Calculated properties

In experiments on MgGeO3 (Pbca), the optical gap is 5.68 eV (polycrystal, 295 K, diffuse reflectance).
Task: estimate the DFT-HSE06 result for clinoenstatite-type MgGeO₃.
Answer: theoretical Eg 4.59 eV